| Crystal | Symmetry | Functional | Valence state of the f-block ion (Hubbard-I limit) | Hubbard-I charge-transfer energy Δ<sub>CT</sub> (filled bands → f shell) [eV] |
|---|---|---|---|---|
| Ir<sub>2</sub>PrSi<sub>2</sub> | I4/mmm, tetragonal | the Hubbard-I limit (on PBEsol, with multiplets scaled to measurement) | 3 | 2.8 |
| Ce2O2Se | P-3m1 | the Hubbard-I limit (on PBEsol, with multiplets scaled to measurement) | 3 | 6.4 |
| HgSmCsTe<sub>3</sub> | Cmcm, orthorhombic | the Hubbard-I limit (on PBEsol, with multiplets scaled to measurement) | 3 | 1.3 |